DFT-PBEsol run on Ni2AgAl4 [R3m] finished: near-Fermi-level density of states (DOS, window half-width ≈ 0.2 eV) = 0.441 states/eV per atom
PBEsol+DMFT run on Ti6Al2O [P-3m1] finished: largest lasting magnetic moment of any d shell in the paramagnetic regime = 0.224 μB, largest instantaneous d-shell magnetic moment = 1.649 μB, quasiparticle mass renormalisation = 1.286
TPSS run on SrCaW2O8 [I-4] finished: formation energy per atom = -2.60 eV atom⁻¹
PET-OMat-S (machine-learned potential) run on La2Fe2O3S2 [I4/mmm], +1.2% uniaxial strain along [110] finished: ΔE vs. the undeformed cell = 1.086 meV per atom, σ (uniaxial, tension positive) = 1.793 GPa
DFT-PBEsol run on hexalithium uranate [R-3m], +3% biaxial strain in the (0001) plane finished: wavenumber of the lowest-lying optical phonon at the Brillouin zone centre (negative if imaginary) = 66.13 1/cm, ε_∞ (isotropic average) = 3.195, long-wavelength index of refraction (isotropic average) = 1.787, extraordinary minus ordinary refractive index = -0.085
SevenNet-0 (machine-learned potential) run on CoPd5 [R32], -2% biaxial strain in the (0001) plane finished: volume per atom = 14.5 A^3/atom
mBEEF run on VMnCoPt [Pmmm] (remark: doubtful) finished: theoretical E_g = 0.00 eV
DFT (LDA) run on RbMnSb [P4/nmm] finished: max. atomic spin moment m_s = 3.368 μB, spin-orbit-induced magnetic anisotropy energy (positive for an easy axis) = 0.162 meV per atom, MCA energy density (+ easy axis, − easy plane) = 0.940 MJ/m³, orbital contribution to the magnetic moment of the most magnetic element = 0.056 μB [experiment: ordered moment 4.22 μB (powder, for Mn, 9.9 K, neutron diffraction)]
PET-OMat-S (machine-learned potential) run on HfTi5C2 [Pm] finished: wavenumber of the lowest-lying optical phonon at the Brillouin zone centre (negative if imaginary) = 42.84 1/cm
DFT (LDA) run on Ti3Mo [Cmcm] (remark: doubtful: it includes the strain energy of another functional's geometry) finished: total-energy difference E − E_Immm = 22.79 meV per atom
DFT-PBEsol run on RuNi3Ge2Si2 [Amm2], -2% uniaxial strain along [010] finished: near-Fermi-level density of states (DOS, window half-width ≈ 0.2 eV) = 0.224 states/eV per atom, ΔE vs. the undeformed cell = 0.844 meV per atom, σ (uniaxial, tension positive) = -0.847 GPa
DFT-HSE06 run on Zr6CrSb2 [P-62m], -1% uniaxial strain along [1-100] finished: volume per atom = 21.3 A^3/atom
DFT-HSE06 run on TlInAl2Po4 [P4/mcc] finished: formation energy per atom = -0.35 eV atom⁻¹
AM05 run on TiNi4Sn3 [I4/mmm] finished: near-Fermi-level density of states (DOS, window half-width ≈ 0.2 eV) = 0.440 states/eV per atom
DFT-HSE06 run on Bi2FeScO6 [P4/mmm], on the lattice of Bi2FeAlO6 (remark: doubtful) finished: theoretical E_g = 0.74 eV
DFT-HSE06 run on Ti5Cu3Ru2 [P3m1] finished: theoretical E_g = 0.00 eV